## LiYF4 in I41/a, (001) surface, 10.7 Å film
optB88-vdW results
remark: doubtful: it includes the strain energy of another functional's geometry
surface energy: 0.9 J/m2

## O4 Ru1 Ta1 (110) in #109, t_film = 4.8 Å
r2SCAN results
largest atomic spin magnetic moment: 0.638 μ_B

## C1 Ge1 Si1 in #8, neutral vacancy on the C sublattice (site 1 of 2), 36-atom supercell, elemental reference states
MACE-MPA-0 (machine-learned potential) results
remark: doubtful: it relaxed to a cell whose proportions differ from the given one's by over 8%
defect formation energy: 0.2 eV

## Mo3 Nb1 Ti2 (010) in #38, t_film = 6.5 Å
HISS results
electronic density of states near the Fermi level (within about 0.2 eV): 0.771 states/eV per atom

## Au1 Hf1 In1 in #216, Cd at the Au position, 1/16 substitution
PET-OMat-S (machine-learned potential) results
substitution energy: 2.1 eV

## Au1 Br4 Tl1 in #12
HISS+SOC results
theoretical band gap: 1.9 eV

## As2 Si1 Sr1, (110) surface slab, around 10 Å in thickness, indices relative to the ordered structure's axes, outermost As exchanged for Bi
WC results
theoretical band gap: 0.9 eV

## Co3 Cu3 Ni1 in #160
PBEsol results
remark: without LO-TO splitting
highest Γ-point phonon frequency: 290 1/cm

## Fe1 Ga1 Pt3 in #15
HSE06 results
magnetic moment per atom: 0.8 Bohr magnetons per atom

## Al1 B8 Ta3 in #191, Nb at the Ta position (site 1 of 2), 1/12 substitution
HSE06 results
remark: doubtful: it includes the strain energy of another functional's geometry
substitution energy: -0.3 eV

## In2Ga2P3Sb in P1, neutral P vacancy (next to 3 Ga and 1 In), 32-atom cell, from the pure elements
PBEsol results
remark: doubtful: it includes the strain energy of another functional's geometry
defect formation energy: 2.6 eV

## Bi2 Ca1 O6 Zr1 in #146, Cd at the Bi position (site 2 of 2), 1/8 substitution
r2SCAN+D3(BJ) results
substitution energy: 1.5 eV

## GeSc2Te4 in I-4m2, (100) surface, 14.6 Å film
HSE06 results
theoretical smallest direct gap: 1.145 eV

## ZrCoSi3 in Cmmm
LDA results
remark: doubtful: it includes the strain energy of another functional's geometry
formation energy per atom: -0.8 eV per atom

## Au4 Ca1 Pd2 (101) in #139, t_film = 12.7 Å
HSE12s results
remark: doubtful: it includes the strain energy of another functional's geometry
surface energy: 1.0 J/m2

## Ti12ZnSn3 in Im-3m
PBEsol results
formation energy per atom: -0.3 eV per atom

## Au1 Fe2 Pd6 in #69
MACE-MPA-0 (machine-learned potential) results
remark: without LO-TO splitting
highest Γ-point phonon frequency: 203 1/cm

## Bi1 In2 Sr1 (100) in #59, t_film = 7.3 Å
PBEsol results
surface energy: 0.4 J/m2

## Ag1 Cs1 P1 Se3 in #14, S at the P position, 1/4 substitution
PBEsol results
remark: doubtful: the moment doesn't fit the electron count, so bands are partly filled on this k-mesh
total spin moment per cell: 0.888 μ_B
largest atomic spin magnetic moment: 0.178 μ_B

## Chevrel-phase Mo3Te4, B at the Te position (3-fold site), 1/16 substitution
PBEsol results
substitution energy: 3.0 eV

## Ge1 I3 In1 (110) in #63, t_film = 4.1 Å
r2SCAN results
remark: doubtful: the cell's symmetry or starting geometry may have kept it from a lower structure
electron affinity (EA): 4.8 eV

## Ba1 Ge2 in #212
r2SCAN results
average volume per atom: 28 Å^3/atom
measured: Ba1 Ge2 (I41/amd): volume 27.76 Å³/atom (diffraction)

## S1 Sc1 Se1 (100) in #4, t_film = 3.7 Å
r2SCAN results
remark: doubtful: the cell's symmetry or starting geometry may have kept it from a lower structure
electronic density of states near the Fermi level (within about 0.2 eV): 0.164 states/eV per atom

## ZrO2 in C2/m, (110) surface, 9.0 Å film
PBEsol results
electron affinity (EA): 3.0 eV
measured: ZrO2 (phase not stated): electron affinity 2.07 eV